{"formula": "CsO3Cl", "sg": "R3m, No. 160", "xc": "PBEsol", "incompressibility [GPa]": 16}
{"formula": "AuCuSn2", "sg": "P-3m1, No. 164", "xc": "revPBE", "volume per atom [A^3/atom]": 22}
{"formula": "RuAl", "sg": "Pm-3m, No. 221", "case": "on the lattice of RuSi", "xc": "PW91", "theoretical energy gap [eV]": 0.0, "measured": "unstrained RuAl (Pm-3m): band gap 0 eV (metallic, no gap)"}
{"formula": "zinc-blende ZnS", "sg": "F-43m, No. 216", "case": "+2.4% biaxial strain in the (001) plane, other dimensions held", "xc": "PBEsol", "lowest zone-center optical phonon frequency (negative if imaginary) [cm⁻¹]": 256.5}
{"formula": "rock-salt SrS", "sg": "Fm-3m", "case": "+2.4% biaxial strain in the (001) plane", "xc": "PBEsol", "direction-averaged hole mass mh (harmonic mean) [mₑ]": 0.515, "isotropic shear modulus μ (Hill approximation) [GPa]": 31.72, "Young's modulus (Voigt–Reuss–Hill average) [GPa]": 76.83, "strain energy [meV/atom]": 11.63, "direction-averaged in-plane stress σip (positive for tension) [GPa]": 2.775}
{"formula": "rock-salt NaCl", "sg": "Fm-3m", "xc": "PBEsol", "VRH Poisson's ratio": 0.254, "longitudinal sound velocity vl (polycrystalline) [km/s]": 4.584, "polycrystalline transverse sound velocity [km/s]": 2.632, "elastic-constant Debye temperature TD [K]": 310.6, "measured": "Poisson's ratio 0.252 (rock salt, 297 K, Hill average from single-crystal constants, resonance), longitudinal speed of sound 4.528 km/s (rock salt, 297 K, Hill average of measured single-crystal constants, resonance), transverse speed of sound 2.62 km/s (isotropic average), Debye temperature 308 K (mostly from low-temperature calorimetry)"}
{"formula": "rock-salt CsCl", "xc": "PBE", "remark": "without LO-TO splitting", "highest Γ-point phonon frequency [cm⁻¹]": 87, "measured": "CsCl (Pm-3m): highest zone-centre phonon 101 cm⁻¹ (film, far-infrared transmission)"}
{"formula": "tetragonal PbTiO3", "sg": "P4mm, No. 99", "xc": "r²SCAN", "remark": "doubtful", "lattice constant c [Å]": 4.367, "measured": "a = 3.9, c = 4.142 Å (tetragonal perovskite, 298 K, X-ray powder diffraction)"}
{"formula": "ZrTi2B6", "sg": "R-3m, No. 166", "xc": "PBEsol", "volume per atom [A^3/atom]": 9}
{"formula": "ZnWO4", "sg": "P2/c, No. 13", "xc": "MACE-MPA-0 (machine-learned potential)", "volume per atom [A^3/atom]": 12, "measured": "volume 11.03 Å³/atom (diffraction)"}
{"formula": "rock-salt ScP", "sg": "Fm-3m, No. 225", "xc": "r²SCAN", "incompressibility [GPa]": 102}
{"formula": "GeC7", "sg": "P-43m, No. 215", "xc": "GFN1-xTB (tight binding)", "mixing energy relative to Ge and C in the Fd-3m structure [meV/atom]": 960.3}
{"formula": "BN", "sg": "P63/mmc", "xc": "rev-vdW-DF2", "heat of formation [eV atom⁻¹]": 0.4, "measured": "BN (hexagonal, P63/mmc): formation enthalpy -60.7 kcal/mol (298 K, combustion calorimetry)"}
{"formula": "SrGaGeH", "sg": "P3m1, No. 156", "xc": "LDA", "volume per atom [A^3/atom]": 18}
{"formula": "TiNbC2", "sg": "P4/mmm, No. 123", "xc": "PBE", "volume per atom [A^3/atom]": 11}
{"formula": "TiCuAl", "sg": "I4mm", "xc": "PBEsol", "remark": "without LO-TO splitting", "highest Γ-point phonon frequency [cm⁻¹]": 305}
{"formula": "wakefieldite (YVO4)", "xc": "PBE", "volume per atom [A^3/atom]": 14, "measured": "volume 13.28 Å³/atom (diffraction)"}
{"formula": "rock-salt BaSe", "sg": "Fm-3m, No. 225", "case": "-1% uniaxial strain along [111]", "xc": "LDA+SOC", "theoretical energy gap [eV]": 1.6, "measured": "unstrained BaSe (NaCl type, Fm-3m): band gap 3.42 eV (single crystal, 2 K, indirect, X conduction band to Gamma valence band)"}
{"formula": "zinc-blende BP", "sg": "F-43m", "case": "-1.2% uniaxial strain along [111]", "xc": "PBEsol", "volume per atom [A^3/atom]": 11, "measured": "unstrained BP (F-43m): volume 11.68 Å³/atom (diffraction)"}
{"formula": "BeCdSSe", "sg": "P3m1", "case": "-2.25% biaxial strain in the (0001) plane, other dimensions held", "xc": "PBE0@PBE", "theoretical minimum vertical band gap [eV]": 2.528}
{"formula": "InAuPdAg", "sg": "P3m1, No. 156", "xc": "r²SCAN", "lowest zone-center optical phonon frequency (negative if imaginary) [cm⁻¹]": 95.20}
{"formula": "Tl2Bi2TeSe3", "sg": "Cm", "xc": "PBE", "volume per atom [A^3/atom]": 32}
{"formula": "anatase-type SnO2", "sg": "I4_1/amd, No. 141", "xc": "PBEsol", "E − E_rutile [meV/atom]": 74.53}
{"formula": "TiAl3-type InPd3", "xc": "PBEsol", "electron-phonon resistivity at 300 K [μΩ·cm]": 5}
{"formula": "HAlO2", "sg": "Pmn21", "xc": "PBE+D3(BJ)", "average electron effective mass [mₑ]": 0.39}
{"formula": "MgO", "sg": "Fm-3m", "case": "+1.6% uniaxial strain along [001]", "xc": "rigid-ion Morse (force field)", "volume per atom [A^3/atom]": 10, "measured": "unstrained MgO (Fm-3m): volume 9.35 Å³/atom (300 K, diffraction)"}
{"formula": "LuTiN2", "sg": "P4/mmm, No. 123", "xc": "LAK", "DOS within ~0.4 eV of EF [states/eV per atom]": 0.297}
{"formula": "hexagonal Li3P", "sg": "P63/mmc", "xc": "PET-OMAD-S (machine-learned potential)", "volume per atom [A^3/atom]": 14, "measured": "volume 14.63 Å³/atom (167 K, diffraction)"}
{"formula": "rock-salt RbF", "sg": "Fm-3m", "xc": "PBE", "incompressibility [GPa]": 25, "measured": "bulk modulus 26.2 GPa (rocksalt, 293 K)"}
{"formula": "ScC2", "sg": "P6/mmm, No. 191", "xc": "SCAN", "heat of formation [eV atom⁻¹]": 0.4}
{"formula": "ScCo2Si2", "sg": "I4/mmm, No. 139", "xc": "PET-OMAD-S (machine-learned potential)", "c44 [GPa]": 98.53, "VRH Poisson's ratio": 0.256, "longitudinal sound velocity vl (polycrystalline) [km/s]": 7.242, "polycrystalline transverse sound velocity [km/s]": 4.147, "elastic-constant Debye temperature TD [K]": 579.9}
{"formula": "Cu", "case": "at 16 GPa", "xc": "PBEsol", "a-axis lattice constant [Å]": 3.471, "D_calc [g/cm3]": 10.09, "average nearest-neighbour interatomic distance [Å]": 2.454, "minimum distance from Cu to its nearest neighbors [Å]": 2.454, "longest Cu bond length in the first coordination shell [Å]": 2.454, "ΔV/V [%]": -7.519, "measured": "Cu (Fm-3m) at ambient pressure: a = 3.615 Å (polycrystal, electropolished, commercial-purity copper M1, X-ray diffraction), density 8940 kg/m³ (annealed)"}